First-principles data

According to r2SCAN+rVV10, Bi<sub>3</sub>ScS<sub>3</sub>Te<sub>3</sub> in Pm has a hole mass (harmonic mean over directions) of 0.289 m_e.
According to PBEsol+D3, MgCdCu<sub>3</sub>Al in P6<sub>3</sub>mc has a density of states within about 0.4 eV of the Fermi level of 0.203 states/eV per atom.
At the r2SCAN+D3(BJ) level, C28H14F2N4 in P-1 (remark: doubtful: the gap is so narrow that the bands may be inverted) shows a hole mass (harmonic mean over directions) of 0.619 m_e.
According to r²SCAN, YNi<sub>3</sub>Si<sub>2</sub> in P6/mmm (lattice fixed to that of YRh<sub>3</sub>Si<sub>2</sub>) has a calculated band gap of 0.00 eV.
According to r2SCAN+rVV10, TaVIr<sub>2</sub> in I4mm (remark: doubtful: it includes the strain energy of another functional's geometry) has a formation energy of -0.60 eV/atom.
According to LDA, ordered Si<sub>0.5</sub>Sn<sub>0.5</sub> in I-4m2 has a density of states within about 0.2 eV of the Fermi level of 0.389 states/eV per atom and a mean Fermi velocity of 12.69 10⁵ m/s.
According to PBEsol, ordered Sb<sub>2</sub>S<sub>0.5</sub>Se<sub>2.5</sub> in C2/m (-1.2% isotropic strain within the (001) plane) has a density of states within about 0.2 eV of the Fermi level of 0.180 states/eV per atom, an energy relative to the unstrained cell of 1.712 meV/atom and a mean in-plane stress, positive in tension of -0.856 GPa.
At the PET-OMat-S (machine-learned potential) level, Fe<sub>4</sub>IrPd<sub>3</sub> in P4/mmm shows a lowest optical phonon at the zone centre (negative if imaginary) of 57.84 cm⁻¹.
According to MACE-MPA-0 (machine-learned potential), CrB-type YGe in Cmcm has a formation energy of -0.91 eV/atom.
At the PBEsol level, La<sub>4</sub>As<sub>2</sub>SbBi in P2/m (-1.2% strain applied along the [100] axis) shows a density of states within about 0.2 eV of the Fermi level of 0.165 states/eV per atom, an energy relative to the unstrained cell of 0.966 meV/atom and a uniaxial stress, positive in tension of -0.792 GPa.
According to mBEEF, ordered Ga<sub>0.25</sub>Al<sub>0.75</sub>P<sub>0.75</sub>As<sub>0.25</sub> in P3m1 has a formation energy of -0.66 eV/atom.
According to vdW-DF-C09, Y<sub>6</sub>TaO<sub>12</sub> in R-3 has a density of states within about 0.4 eV of the Fermi level of 0.534 states/eV per atom.
At the PBEsol level, Zn<sub>3</sub>Pb<sub>4</sub>S<sub>3</sub>Se<sub>4</sub> in R3m shows a density of 7.358 g/cm³, a mean distance to the nearest neighbour of 2.686 Å, a lattice constant a of 3.941 Å, a lattice constant c of 72.35 Å and a mean distance from the Zn site to its 6 nearest neighbours of 2.689 Å.
At the HSE06 level, Lu<sub>2</sub>Si<sub>2</sub>O<sub>7</sub> in Fd-3m shows a calculated band gap of 6.99 eV. Measurements on Lu2Si2O7 (C2/m) find an optical gap of 7.15 eV (10 K, exciton peak in synchrotron VUV luminescence excitation).
According to rVV10, LaTiNi<sub>2</sub>Ge<sub>2</sub> in P-3m1 (+1% isotropic strain within the (0001) plane) has a density of states within about 0.2 eV of the Fermi level of 0.684 states/eV per atom.
According to vdW-DF-cx, ZrIr<sub>2</sub>Pt in P4/mmm has an elastic constant C13 of 214.2 GPa, an elastic constant C33 of 415.9 GPa, an elastic constant C44 of 202.6 GPa, a Poisson's ratio (Hill average) of 0.263, a longitudinal speed of sound in a polycrystal of 5.268 km/s and a transverse speed of sound in a polycrystal of 2.987 km/s.
According to HSE06, Ga<sub>5</sub>NPAs<sub>3</sub> in Cm (at 4 GPa) has a calculated band gap of 0.85 eV.
According to B3PW91, Ca<sub>4</sub>H<sub>6</sub>BrCl in C2/m (-3% strain applied along the [010] axis) has a calculated band gap of 3.00 eV.
At the r²SCAN level, In<sub>2</sub>Sn in Fm-3m (lattice fixed to that of In<sub>2</sub>Ge) shows a mean Fermi velocity of 9.665 10⁵ m/s.
According to PBEsol, CsAlTe<sub>2</sub> in C2/c has a bulk modulus of 12 GPa.
According to r²SCAN, Cd<sub>4</sub>AsSe<sub>2</sub>I in C2 has a volume of 31.2 Å³/atom.
According to r²SCAN, CoPtAs in F-43m has a largest spin moment on one atom of 1.199 μB, a Poisson's ratio (Hill average) of 0.368, a longitudinal speed of sound in a polycrystal of 4.041 km/s, a transverse speed of sound in a polycrystal of 1.848 km/s and an elastic Debye temperature of 249.9 K.
At the PBEsol level, AuCu<sub>2</sub>GeTe<sub>4</sub> in I-42m (+1% isotropic strain within the (001) plane) shows a calculated band gap of 0.00 eV.
According to r²SCAN, ZrW2TiC4 in C2/m (+0.8% biaxial strain in the (001) plane) has a lattice constant a of 10.51 Å, a lattice constant b of 3.136 Å, a lattice constant c of 5.440 Å, a density of 10.43 g/cm³, a mean distance to the nearest neighbour of 2.162 Å and a shortest distance from Ti to its first shell of neighbours of 2.205 Å.
At the r2SCAN+D3(BJ) level, Nb<sub>5</sub>Te<sub>2</sub> in I4/mmm (+2% isotropic strain within the (001) plane) shows a strain normal to the (001) plane of -1.291 %.
At the r²SCAN level, V<sub>3</sub>PbC in Cmcm (at 16 GPa) shows a density of states within about 0.2 eV of the Fermi level of 0.591 states/eV per atom.
At the PET-OMat-S (machine-learned potential) level, MnAu<sub>8</sub>Cu<sub>2</sub> in C2/m shows a bulk modulus of 132 GPa.
According to MACE-MPA-0+D3(BJ) (machine-learned potential), LuScH2ClI3 in P3m1 has a formation energy of -1.52 eV/atom.
At the OFR2 level, PdSn<sub>4</sub> in Ccce (+1% isotropic strain within the (001) plane) shows a calculated band gap of 0.00 eV.
According to LDA+U, ErFeC<sub>2</sub> in Amm2 has a density of states within about 0.2 eV of the Fermi level of 0.710 states/eV per atom, a mean Fermi velocity of 2.244 10⁵ m/s, a spin polarisation near the Fermi level of -7.75 % and a largest spin moment on one atom of 2.957 μB.
At the PET-MAD-S 1.6 (machine-learned potential) level, KPtF<sub>3</sub> in Pm-3m shows a formation energy of -1.79 eV/atom.
According to TASK, CaGeSeO6 in P312 has a calculated smallest direct gap of 4.525 eV.